compound  symmetry  observed  functional  polycrystalline shear modulus G [GPa]  polycrystalline Young's modulus E [GPa]  polycrystalline Poisson's ratio ν  c11 [GPa]  c12 [GPa]  c13 [GPa]
rhombohedral boron carbide  -  shear modulus = 185 GPa (rhombohedral), Young's modulus = 441 GPa (ceramic, hot pressed), Poisson's ratio = 0.21 (reinforcement particles)  r2SCAN+D4  190  450  0.185  528  116  74.5
erbium orthovanadate  I4_1/amd, No. 141  C11 = 256.6 GPa (Brillouin scattering), C12 = 53 GPa (Brillouin scattering), C13 = 79 GPa (Brillouin scattering)  MS2  53.9  144  0.337  259  58.3  97.0
monticellite (calcium magnesium orthosilicate)  -  shear modulus = 55.2 GPa (monticellite (olivine), single crystal, 298 K, isotropic average)  HSE06  58.8  149  0.269  156  76.4  59.0
hexagonal magnesium diboride  -  shear modulus = 115.6 GPa (polycrystal, 295 K, resonant ultrasound spectroscopy), Young's modulus = 273.5 GPa (ceramic, resonant ultrasound spectroscopy), Poisson's ratio = 0.183 (ceramic, resonant ultrasound spectroscopy)  r2SCAN  128  300  0.174  448  52.7  33.2
Sr2Co2O5  Ima2  -  HSEsol  57.1  148  0.300  189  102  83.8
hcp osmium  -  shear modulus = 275.2 GPa (single crystal, Hill average of measured single-crystal constants), Young's modulus = 675.2 GPa (single crystal, Hill average of measured single-crystal constants), Poisson's ratio = 0.25 (hcp), C11 = 749.5 GPa (single crystal, 300 K), C12 = 229.9 GPa (single crystal, 300 K), C13 = 217.8 GPa (single crystal, 300 K)  optB86b-vdW  269  664  0.234  758  232  228
Eu3Fe5O12  Ia-3d  shear modulus = 74.5 GPa (garnet, 298 K, Hill average of single-crystal stiffnesses), Young's modulus = 192.6 GPa (garnet, 298 K, Hill average of single-crystal stiffnesses), Poisson's ratio = 0.293 (garnet, 298 K, Hill average of single-crystal stiffnesses), C11 = 251 GPa (garnet), C12 = 107 GPa (garnet, single crystal, 300 K)  PBEsol  56.2  149  0.322  212  103  103
KTP-type rubidium titanyl phosphate  -  -  rVV10  50.7  127  0.249  155  42.8  46.8
γ-titanium aluminide  -  TiAl (γ, P4/mmm): shear modulus = 75.7 GPa (298 K), Young's modulus = 175 GPa, Poisson's ratio = 0.238  revTPSS  75.9  189  0.243  220  57.8  91.0
MgAgAs-type PdErSb  -  Young's modulus = 123 GPa (half-Heusler, polycrystal, PEM)  PBEsol  50.6  131  0.289  164  72.8  72.8
1T-vanadium diselenide  P-3m1, No. 164  -  PBE+D3  34.2  82.3  0.203  142  24.0  22.3
Bi5Ti3Cs  P6/mmm, No. 191  -  r2SCAN  14.6  36.9  0.265  81.2  34.9  11.8
zircon-type yttrium chromate(V)  -  -  B3LYP  50.4  134  0.326  209  56.9  85.9
lithia  Fm-3m, No. 225  Young's modulus = 140 GPa (ceramic), C11 = 216 GPa, C12 = 25 GPa  RPBE  62.2  145  0.167  190  14.2  14.2
aragonite-type strontium carbonate  -  shear modulus = 31 GPa (Brillouin scattering)  optB86b-vdW  31.9  82.2  0.287  74.8  34.0  45.3
wurtzite zinc sulphide  P6_3mc, No. 186  shear modulus = 33.3 GPa (single crystal), Young's modulus = 87.3 GPa (single crystal), Poisson's ratio = 0.31 (single crystal), C11 = 131.2 GPa, C12 = 60 GPa (single crystal, ultrasonic), C13 = 50.9 GPa  RPBE  31.5  80.7  0.282  106  44.5  32.8